D022 VAl3: theory against experiment

Lattice constant a: calculated: r²SCAN+D4 3.733 Å; PBE0 3.729 Å; BLYP 3.799 Å; DFT (LDA) 3.702 Å; HSE06+D3 3.673 Å; DFT-PBE 3.768 Å; MS2 3.745 Å; r²SCAN+D3 3.722 Å; hybrid DFT (HSE06) 3.734 Å; DFT (r2SCAN) 3.744 Å; vdW-DF-cx 3.751 Å; r²SCAN+rVV10 3.739 Å; revPBE+D3 3.694 Å; DFT-PBEsol 3.739 Å | measured: 3.78 Å (D022); 3.777 Å (powder X-ray diffraction)
Formation energy: calculated: rVV10 -0.292 eV/atom; r²SCAN+D4 -0.344 eV/atom; revPBE -0.283 eV/atom; DFT-PBEsol -0.287 eV/atom; DFT-PBE -0.288 eV/atom; DFT (r2SCAN) -0.336 eV/atom; hybrid DFT (HSE06) -0.377 eV/atom; vdW-DF3-opt2 -0.285 eV/atom; optPBE-vdW -0.294 eV/atom; MACE-MPA-0 (a learned potential that was trained on PBE), at its own relaxed structure and not DFT's -0.265 eV/atom; r²SCAN+D3 -0.34 eV/atom; vdW-DF-cx -0.279 eV/atom; BEEF-vdW -0.304 eV/atom; DFT (LDA) -0.292 eV/atom | measured: -111 kJ/mol, or -0.288 eV per atom (formation enthalpy, at 298 K, by calorimetry)
Lattice constant c: calculated: AM05 8.242 Å; DFT (r2SCAN) 8.24 Å; BLYP 8.407 Å; vdW-DF3-opt2 8.278 Å; r²SCAN-L 8.217 Å; PBE0 8.244 Å; LAK 8.269 Å; DFT (LDA) 8.178 Å; DFT-PBEsol 8.249 Å; DFT-PBE 8.312 Å; HSEsol 8.202 Å; vdW-DF2 8.398 Å; revPBE+D3 8.131 Å; hybrid DFT (HSE06) 8.246 Å | measured: 8.322 Å (tetragonal); 8.33 Å (D0_22); 8.321 Å (diffraction); 8.324 Å (powder X-ray diffraction)